crystal, space group, system, functional, remark, result, experiment
V3Cr2, R-3m, -, SevenNet-l3i5 (machine-learned potential), -, c44 44.46 GPa; Poisson's ratio (Hill) 0.404; longitudinal sound speed in the polycrystalline material 6.380 km s⁻¹; aggregate shear-wave velocity V_S 2.564 km s⁻¹; Debye temperature from elastic wave velocities 371.7 K, -
Zn2InPN4, I-4, -, DFT (PBEsol), -, B_0 175 GPa, -
CsSmO2, R-3m, -, DFT (PBEsol), -, formation energy from the elements -2.49 eV/atom, -
bismuth indate, Pcca, -, MS1, -, volume per atom 15.9 Å^3/atom, BiInO3 (Pna21): volume = 13.99 Å³/atom (diffraction)
Y4Ag4Se3STe4, Pm, -, MACE-MPA-0 (machine-learned potential), -, volume per atom 27.4 Å^3/atom, -
Ta4ReWMnCr, Pmm2, -, DFT (r2SCAN), -, volume per atom 15.5 Å^3/atom, -
SrAl2, P6/mmm, -, DFT (PBEsol), doubtful, volume per atom 25.7 Å^3/atom, -
LiSc2BiO6, R3, "biaxial ε_∥ = -0.75%, (0001) plane", BEEF-vdW, -, "strain energy 1.235 meV per atom; average in-plane normal stress (+ tensile, − compressive) -1.892 GPa", -
Mo2CoPtAl8, R3, "biaxial ε_∥ = -4.5%, (10-10) plane", DFT (PBEsol), -, volume per atom 13.9 Å^3/atom, -
Sn3Hg3Se5Te, P4mm, -, PET-OMAD-S (machine-learned potential), without LO-TO splitting, highest phonon wavenumber at q = 0 (without LO–TO splitting) 149 1/cm, -
C6H2Al2Cl2O4, P-1, -, rVV10, doubtful, harmonic average of the effective mass of holes over crystal directions 7.787 m_e, -
SnMoTe4, Cm, -, hybrid DFT (HSE06), -, computed band-gap energy 0.00 eV, -
Nb2PtAl3, R-3m, -, MACE-MPA-0 (machine-learned potential), -, lowest optical-branch frequency at the BZ center (negative for an imaginary mode) 49.83 1/cm, -
Al4Co5, I4/mmm, -, PBEsol+DMFT, -, maximum long-time d-shell magnetic moment in the paramagnetic phase 0.638 Bohr magnetons; largest instantaneous d-electron local moment 1.514 Bohr magnetons; m*/m_band 2.221, -
BaZrTi2O7, C2, -, DFT-LDA, -, CBM effective mass 2.08 m_e, -
In3PAs2, Pm, Pm order with 50% unlike pairs, HISS, "doubtful: the k-mesh, or the interpolation on it, may be too coarse", computed band-gap energy 1.01 eV, "In3PAs2 (alloy, F-43m): band gap = 0.7 eV (0 K, transmission edge and photoluminescence)"
CoCuInSb, P2/m, on the lattice of CoAuInSb, DFT (PBEsol), -, average DOS within approximately ±0.2 eV of the Fermi level 0.658 states/eV per atom, -
Rb6O2ClBr, Cmmm, in the K6O2ClBr lattice, DFT (r2SCAN), -, computed lowest direct bandgap 1.157 eV, -
WCrIr6, P4/mmm, -, DFT (r2SCAN), -, magnetization M 0.27 μ_B/atom, -
γ-manganous sulfide, -, at a pressure of 1.5 GPa, PBEsol+DMFT, not the ground state, maximum long-time d-shell magnetic moment in the paramagnetic phase 4.413 Bohr magnetons; largest instantaneous d-electron local moment 4.466 Bohr magnetons, -
Pd5SnPb, P4/mmm, in the Pd5SnGe lattice, TASK, -, average DOS within approximately ±0.2 eV of the Fermi level 0.178 states/eV per atom, -
K2MnCl4Br2, I4/mmm, under uniaxial strain of -1.2% in the [001] direction, DFT (PBEsol), -, volume per atom 26.0 Å^3/atom, -
RbCdInCl6, P312, -, DFT (r2SCAN), -, lowest optical-branch frequency at the BZ center (negative for an imaginary mode) 47.76 1/cm, -
RePtS3Se, P3m1, -, r2SCAN+rVV10, -, ρ 8.043 g/cc; mean nearest-neighbour distance 2.409 angstrom; unit-cell parameter a 3.492 angstrom; c-axis lattice parameter 10.88 angstrom; mean Re-site bond distance (CN = 6) 2.465 angstrom, -
Y4CGe2, I4/mmm, -, hybrid DFT (HSE06), -, average DOS within approximately ±0.2 eV of the Fermi level 0.070 states/eV per atom, -
PbSnCdSe3, P21/m, -, DFT (PBEsol), -, formation energy from the elements -0.43 eV/atom, -
ZnMn2CrO6, R3, -0.75% biaxial strain in the (0001) plane, SOGGA11, -, magnetization M 0.40 μ_B/atom, -
YCrFeCoC, Pmmm, -, PET-OMat-S (machine-learned potential), -, lowest optical-branch frequency at the BZ center (negative for an imaginary mode) 115.0 1/cm, -
BaFeSO6, P312, -, r2SCAN+SOC, -, magnetization M 0.22 μ_B/atom, -
Y4Ge3, I-43d, at a pressure of 1.5 GPa, DFT (PBEsol), -, reflectivity R(λ = 589 nm) 48.52 %; n at 589 nm 2.695; extinction coefficient at 589 nm 2.700; n at 193 nm 1.535; extinction coefficient at 193 nm 2.452, -
Co4FePtNi12, P-1, under uniaxial strain of +1% in the [100] direction, DFT (PBEsol), -, volume per atom 10.8 Å^3/atom, -
In2SeS, R3m, -, PBEsol+D3, -, harmonic average of the effective mass of holes over crystal directions 0.137 m_e; Hill shear modulus 17.46 GPa; Hill Young's modulus E_H 44.96 GPa; c11 72.65 GPa; c12 26.37 GPa, -